Calculated properties

According to r²SCAN+rVV10, BeGeSb2 in No. 122 has a lattice thermal conductivity along the a axis at room temperature from the Boltzmann transport equation with r2SCAN of 38.13 W/m-K, a phonon thermal conductivity along b at room temperature from r²SCAN Boltzmann transport calculations of 38.13 W/m-K, a r2SCAN BTE lattice thermal conductivity along c at room temperature of 35.83 W/m-K, a mean free path above which phonons carry half of the heat at room temperature (Boltzmann transport, r²SCAN) of 455.4 nm, a direction-averaged phonon thermal conductivity of the isotopically pure crystal at room temperature from the Boltzmann transport equation with r2SCAN of 39.46 W/m-K and a four-phonon scattering rate of heat-carrying phonons normalized to their total rate at room temperature (Boltzmann equation, r2SCAN functional) of 9.6 %.

Experimentally, SnO2 (P42/mnm) has a thermal conductivity of 55 W/(m K) (rutile, in the basal plane) and a thermal conductivity of 98 W/(m K) (along c, 300 K). According to r²SCAN, rutile SnO2 in P42/mnm has a lattice thermal conductivity along the a axis at room temperature from the Boltzmann transport equation with r2SCAN of 39.24 W/m-K, a phonon thermal conductivity along b at room temperature from r²SCAN Boltzmann transport calculations of 39.24 W/m-K, a r2SCAN BTE lattice thermal conductivity along c at room temperature of 59.90 W/m-K, a mean free path above which phonons carry half of the heat at room temperature (Boltzmann transport, r²SCAN) of 80.2 nm, a direction-averaged phonon thermal conductivity of the isotopically pure crystal at room temperature from the Boltzmann transport equation with r2SCAN of 48.75 W/m-K and a four-phonon scattering rate of heat-carrying phonons normalized to their total rate at room temperature (Boltzmann equation, r2SCAN functional) of 3.8 %.

According to r²SCAN, AgZn2BO4 in No. 121 has a lattice thermal conductivity along the a axis at room temperature from the Boltzmann transport equation with r2SCAN of 7.25 W/m-K, a phonon thermal conductivity along b at room temperature from r²SCAN Boltzmann transport calculations of 7.25 W/m-K, a r2SCAN BTE lattice thermal conductivity along c at room temperature of 5.29 W/m-K, a mean free path above which phonons carry half of the heat at room temperature (Boltzmann transport, r²SCAN) of 38.9 nm, a direction-averaged phonon thermal conductivity of the isotopically pure crystal at room temperature from the Boltzmann transport equation with r2SCAN of 6.76 W/m-K and a four-phonon scattering rate of heat-carrying phonons normalized to their total rate at room temperature (Boltzmann equation, r2SCAN functional) of 13.7 %.

At the r²SCAN level, Sn7GeO16 in No. 71 shows a lattice thermal conductivity along the a axis at room temperature from the Boltzmann transport equation with r2SCAN of 25.29 W/m-K, a phonon thermal conductivity along b at room temperature from r²SCAN Boltzmann transport calculations of 24.39 W/m-K, a r2SCAN BTE lattice thermal conductivity along c at room temperature of 28.99 W/m-K, a mean free path above which phonons carry half of the heat at room temperature (Boltzmann transport, r²SCAN) of 73.3 nm, a direction-averaged phonon thermal conductivity of the isotopically pure crystal at room temperature from the Boltzmann transport equation with r2SCAN of 27.26 W/m-K and a four-phonon scattering rate of heat-carrying phonons normalized to their total rate at room temperature (Boltzmann equation, r2SCAN functional) of 3.8 %.

At the r²SCAN level, Ga3SiCN3 in Pm shows a lattice thermal conductivity along the a axis at room temperature from the Boltzmann transport equation with r2SCAN of 121.74 W/m-K, a phonon thermal conductivity along b at room temperature from r²SCAN Boltzmann transport calculations of 152.75 W/m-K, a r2SCAN BTE lattice thermal conductivity along c at room temperature of 125.27 W/m-K, a mean free path above which phonons carry half of the heat at room temperature (Boltzmann transport, r²SCAN) of 810.0 nm, a direction-averaged phonon thermal conductivity of the isotopically pure crystal at room temperature from the Boltzmann transport equation with r2SCAN of 142.80 W/m-K and a four-phonon scattering rate of heat-carrying phonons normalized to their total rate at room temperature (Boltzmann equation, r2SCAN functional) of 2.8 %.

According to r²SCAN, V2CrMnSi in No. 8 (remark: without scattering by electrons or spins; metallic, and in good metals electrons carry most of the heat; the lattice part leaves out scattering by electrons, so may be too high) has a lattice thermal conductivity along the a axis at room temperature from the Boltzmann transport equation with r2SCAN of 29.46 W/m-K, a phonon thermal conductivity along b at room temperature from r²SCAN Boltzmann transport calculations of 34.66 W/m-K, a r2SCAN BTE lattice thermal conductivity along c at room temperature of 30.57 W/m-K, a direction-averaged phonon thermal conductivity of the isotopically pure crystal at room temperature from the Boltzmann transport equation with r2SCAN of 32.53 W/m-K and a lattice contribution to the thermal conductivity at room temperature, maximized over direction (Boltzmann equation, r2SCAN functional) of 34.66 W/m-K.

According to r²SCAN+rVV10, Ba2Ge2Te5 in Pna21 has a lattice thermal conductivity along the a axis at room temperature from the Boltzmann transport equation with r2SCAN of 0.80 W/m-K, a phonon thermal conductivity along b at room temperature from r²SCAN Boltzmann transport calculations of 0.78 W/m-K, a r2SCAN BTE lattice thermal conductivity along c at room temperature of 0.90 W/m-K, a mean free path above which phonons carry half of the heat at room temperature (Boltzmann transport, r²SCAN) of 25.3 nm, a direction-averaged phonon thermal conductivity of the isotopically pure crystal at room temperature from the Boltzmann transport equation with r2SCAN of 0.83 W/m-K and a four-phonon scattering rate of heat-carrying phonons normalized to their total rate at room temperature (Boltzmann equation, r2SCAN functional) of 5.8 %.

At the r²SCAN+rVV10 level, Cs3AsTe3 in No. 11 shows a lattice thermal conductivity along the a axis at room temperature from the Boltzmann transport equation with r2SCAN of 0.40 W/m-K, a phonon thermal conductivity along b at room temperature from r²SCAN Boltzmann transport calculations of 0.26 W/m-K, a r2SCAN BTE lattice thermal conductivity along c at room temperature of 0.33 W/m-K, a mean free path above which phonons carry half of the heat at room temperature (Boltzmann transport, r²SCAN) of 5.5 nm, a direction-averaged phonon thermal conductivity of the isotopically pure crystal at room temperature from the Boltzmann transport equation with r2SCAN of 0.33 W/m-K and a four-phonon scattering rate of heat-carrying phonons normalized to their total rate at room temperature (Boltzmann equation, r2SCAN functional) of 15.6 %.